Calculated properties

crystal & symmetry & case & theory & remark & result & lab value \\
\hline
trigonal B$_2$NP & P3m1, trigonal & (11-20) facet, film 4.3 angstroms in thickness & DFT-LDA & doubtful: it includes the strain energy of another functional's geometry & E$_{surf}$ 0.93 J/m^2 & - \\
orthorhombic Al$_3$As$_2$Sb & Imm2, orthorhombic & - & DFT (PBEsol) & - & bulk modulus B 65 GPa & - \\
rutile-type silicon(IV) oxide & - & (001) facet, film 8.0 angstroms in thickness & DFT (PBEsol) & - & E$_{surf}$ 2.76 J/m^2 & SiO2 (phase not stated): mean surface energy = 0.287 J/m² (surface free energy in vacuo) \\
alpha-bismuth triselenide & - & - & r2SCAN+D3(BJ) & - & volume per atom 29.0 A^3/atom & volume = 28.38 Å³/atom (diffraction) \\
Mn$_3$Sn & - & (0001) slab, slab thickness of about 8 Å & DFT (PBEsol) & - & WF 4.52 eV & - \\
tetragonal InMgNi$_2$ & I4/mmm, tetragonal & - & SevenNet-l3i5 (machine-learned potential) & - & volume per atom 14.7 A^3/atom & - \\
tetragonal Ni$_2$Si$_2$Y & I4/mmm, tetragonal & - & DFT-LDA & - & formation energy -0.90 eV atom⁻¹ & - \\
InGa5As2PSb3 & Cm & - & WC & - & formation energy -0.18 eV atom⁻¹ & - \\
KGa3 & Fm-3m & - & MACE-MPA-0 (machine-learned potential) & - & elastic stiffness coefficient c$_{11}$ 46.01 GPa; elastic stiffness coefficient c$_{12}$ 21.03 GPa; elastic stiffness coefficient c$_{44}$ -10.65 GPa; largest normal-mode wavenumber at the simulation cell's Brillouin-zone center 188.1 cm^-1 & - \\
N-phase sodium metaniobate & - & - & DFT-LDA & - & computed minimum direct energy gap 2.549 eV & NaNbO3 (Pbcm): smallest direct gap = 4.45 eV (295 K, spectroscopic ellipsometry) \\
NiH & Fm-3m & (001) surface, 5.5 Å film & DFT-LDA & - & WF 5.21 eV & - \\
monoclinic Hf$_2$Se$_6$Zr & C2/m, monoclinic & 2D form, 1 monolayer & rev-vdW-DF2 & - & IP 5.73 eV & - \\